WC run on beta-molybdenum monoboride (space group #63) finished: calculated band gap = 0.00 eV; vs observed: band gap = 0 eV (β, metallic, no gap)
DFT (PBEsol) run on cubic barium zirconate, N dopant on an O site, doped with 16.7% nitrogen (remark: doubtful: the cell's symmetry or starting geometry may have kept it from a lower structure) finished: calculated gap between filled and empty levels = 0.000 eV
PBE+D3(BJ) run on LiO4I (space group #88), two-dimensional crystal, thickness of 5 layers finished: mean electron effective mass = 0.66 m_e
PET-OMat-S (machine-learned potential) run on Zn3InSe3S (space group #123) finished: bulk modulus = 62 GPa
r2SCAN0 run on chalcopyrite CuAlSe2 (space group I-42d), (110) surface, 4.0 Å film finished: calculated band gap = 4.52 eV; vs observed: bulk CuAlSe2 (I-42d): band gap = 2.5 eV (optical absorption and thermoreflectance)
PBE+D3 run on gallium aluminum oxide (GaAlO3) (space group #155), N dopant on an O site (site 2 of 2), doped with 16.7% nitrogen finished: net spin moment of the cell = 1 μB, largest spin moment on one atom = 0.516 μB
vdW-DF-C09 run on Zr3TiSe8 (space group Pmm2) (remark: doubtful: it includes the strain energy of another functional's geometry) finished: formation energy = -1.23 eV/atom
DFT (PBEsol) run on CSi5N8 (space group #82), neutral vacancy on the Si sublattice (site 2 of 2), supercell of 56 atoms finished: mean outward shift of the defect site's first shell of neighbours = 0.002 Å, largest shift of a host atom = 0.086 Å
DFT (PBEsol) run on nickel (Ni), (001)-oriented surface, 3.5 Å thick (remark: doubtful: it includes the strain energy of another functional's geometry) finished: surface energy = 2.59 J/m2; vs observed: Ni (Fm-3m): mean surface energy = 2.385 J/m² (high temperature, printed temperature unit doubtful)
DFT (PBE) run on ZrSnSe4 (space group Imma), neutral Zr-on-Sn antisite, 24-atom cell finished: mean outward shift of the defect site's first shell of neighbours = -0.054 Å, largest shift of a host atom = 0.113 Å
DFT (PBE) run on cesium aluminate (CsAlO2) (space group #141), Si dopant on an Al site, biaxial ε_∥ = -1% on (001), doping level 1/8 (remark: doubtful) finished: net spin moment of the cell = 0.000 μB, largest spin moment on one atom = 0.000 μB
rev-vdW-DF2 run on ordered SnS0.5Se0.5 (space group #26), two-dimensional crystal, 1-layer-thick film finished: calculated smallest direct gap = 1.277 eV
DFT (PBEsol) run on CuPt-ordered InAlP2 (space group R3m) finished: calculated band gap = 1.27 eV; vs observed: In0.5Al0.5P (zincblende random alloy, F-43m): smallest direct gap = 2.6 eV (film, low-temperature optical absorption)
DFT (PBEsol) run on (11-20) CdHgSeTe surface (space group #160), 6.7 Å thick finished: electron affinity = 4.35 eV
HSE06@PBE run on CaZnPI (space group #160), neutral Ca-on-Zn antisite defect, supercell of 28 atoms finished: calculated widest gap near the Fermi level = 2.387 eV, calculated gap between filled and empty levels = 2.387 eV
DFT (PBEsol) run on Cu2InGaO4 (space group P-3m1), (10-10) surface, 5.4 Å film finished: ionization energy = 5.15 eV
DFT (PBE) run on barium nickel arsenide (BaNi2As2) (space group #12), (001)-oriented surface, 11.8 Å thick finished: mean distance to the nearest neighbour = 2.517 Å, distance between the film's outermost nuclei = 10.79 Å, shortest distance between two atoms = 2.281 Å
MACE-MPA-0 (machine-learned potential) run on (010) Sc2TiSiO7 surface (space group #8), 8.8 Å thick finished: surface energy = 1.27 J/m2
DFT (LDA) run on HfZrS2Te2 (space group #6) (remark: doubtful: the k-mesh, or the interpolation on it, may be too coarse) finished: density of states within about 0.2 eV of the Fermi level = 0.226 states/eV per atom
DFT (PBEsol) run on palladium (Pd), (001)-oriented surface, 3.9 Å thick finished: surface energy = 1.91 J/m2; vs observed: Pd (fcc, Fm-3m): mean surface energy = 2.1 J/m²
PET-MAD-S 1.6 (machine-learned potential) run on (100) BAlN2 surface (space group #31), 7.1 Å thick finished: surface energy = 1.01 J/m2
DFT (PBE) run on InGaAs2 (space group C2), (100) surface, 14.8 Å film finished: mean distance to the nearest neighbour = 2.534 Å, distance between the film's outermost nuclei = 13.37 Å, shortest distance between two atoms = 2.467 Å
vdW-DF-C09 run on TaNbW2S8 (space group Imm2), neutral W vacancy, 24-atom cell finished: density of states within about 0.4 eV of the Fermi level = 0.515 states/eV per atom
PBE+D3 run on InGa2Al2As4P (space group #8) (remark: doubtful: it includes the strain energy of another functional's geometry) finished: energy of mixing from InGa2Al2As5 and InGa2Al2P5 in the Cm structure = 6.575 meV/atom
DFT (LDA) run on B4N2PAs (space group P3m1), (11-20) surface, 7.4 Å film (remark: doubtful: it includes the strain energy of another functional's geometry) finished: surface energy = -0.11 J/m2
DFT (PBE) run on Mn-Co-Pt-Ni compound MnCoPtNi (space group #74) finished: calculated band gap = 0.00 eV
DFT (PBE) run on La-Y-Pd-Zn compound LaYPd5Zn5 (space group #156), neutral Zn-on-Pd antisite defect (next to 3 La, 3 Pd and 6 Zn), 36-atom supercell, elemental reference states (remark: doubtful: it includes the strain energy of another functional's geometry) finished: formation energy = 0.83 eV
PET-OMAD-S (machine-learned potential) run on Tl2ZnI2Cl2 (space group P21) finished: formation energy = -0.90 eV/atom
DFT (PBE) run on Si2CGe (space group #160), Al dopant on a Si site (3-fold site), 1 out of 14 finished: density of states within about 0.4 eV of the Fermi level = 0.182 states/eV per atom
AM05 run on (100) In3PAsSb surface (space group #44), 8.6 Å thick finished: electron affinity = 3.88 eV
r2SCAN+D4 run on CdO (space group F-43m), (110) surface, 14.6 Å film (remark: doubtful: it includes the strain energy of another functional's geometry) finished: surface energy = 0.99 J/m2; vs observed: CdO (Fm-3m): mean surface energy = 0.5 J/m² (rough surface enthalpy from heat of dissolution of powder, heat of solution calorimetry)
hybrid DFT (HSE06) run on Bi2ScSbSe2Te4, sheet (remark: doubtful) finished: electron affinity = 4.46 eV